DFT results

* ferroelectric orthorhombic ZrO$_{2}$, neutral missing oxygen atom (4-fold site), 24 atoms per supercell: HSE06@PBE calculated largest gap near E$_{F}$ 3.303 eV, calculated E$_{LUMO}$ − E$_{HOMO}$ 1.965 eV [experiment: undoped ZrO2 (phase not stated): band gap 5.8 eV]
* 2H-MoSe$_{2}$ (P6$_{3}$/mmc, hexagonal), neutral missing selenium atom, 24 atoms per supercell: HSE06@PBE calculated largest gap near E$_{F}$ 0.757 eV, calculated E$_{LUMO}$ − E$_{HOMO}$ 0.757 eV [experiment: undoped MoSe2 (2H, P63/mmc): band gap 1.1 eV (bulk, indirect)]
* Ba2ZrTiO6 (Fm-3m), neutral Ba vacancy, 30-atom cell: SCAN calculated largest gap near E$_{F}$ 2.579 eV, calculated E$_{LUMO}$ − E$_{HOMO}$ 0.000 eV [experiment: undoped Ba2ZrTiO6 (alloy, Pm-3m): band gap 3.3 eV (diffuse reflectance)]
* Ga$_{4}$Se$_{3}$S (P3m1, trigonal), biaxially strained by -2.4% in the (0001) plane: r²SCAN+rVV10 calculated largest gap near E$_{F}$ 1.645 eV, calculated E$_{LUMO}$ − E$_{HOMO}$ 1.645 eV